Computed values

Compound & Space group & System & experiment & Method & Result \\
\hline
MnTl2TeO6 & P-31c & - & - & r2SCAN+U+rVV10 & Curie–Weiss temperature -19 K \\
ZrNp3Rb2O12 & R-3m & - & - & r²SCAN & volume per atom 18.1 Å³ per atom \\
C10H10BCl3CuF4N2S2 & P-1 & - & - & HSE & theoretical minimum direct band gap 3.01 eV \\
SnZnCu4La2 & P-3m1 & - & - & r²SCAN & DOS at the Fermi level (SOC included) 0.66 per eV per atom \\
CuAsS2 & Pnma & - & - & r2SCAN+rVV10 & effective mass of electrons in the layer plane 0.31 mₑ; electron effective mass mn* (density of states) 2.2 mₑ; CB effective density of states at 300 K 8.4e+19 per cm³; ΔE to next CB 0.00 eV; effective hole mass 0.90 mₑ; effective mass of holes within the layers 0.65 mₑ \\
RhRu3 & P-6m2 & ruthenium-99 Mössbauer spectra & - & r²SCAN & average Mössbauer isomer shift (IS) referenced to ruthenium metal 0.02 mm/s \\
PuBr2Cl4 & C2/m & - & - & r2SCAN+rVV10 & Nv at 300 K 2.5e+20 per cm³; valence-band separation Ev1 − Ev2 within the VBM spin channel 0.27 eV; energy separation between the spin-up and spin-down valence-band maxima 0.03 eV \\
NH4Be2(BO3)F2 & R3 & - & NH4Be2(BO3)F2 (R32): optical gap 8.12 eV (UV absorption edge) & HSE & theoretical minimum direct band gap 8.08 eV; theoretical energy gap including spin-orbit interaction 8.05 eV \\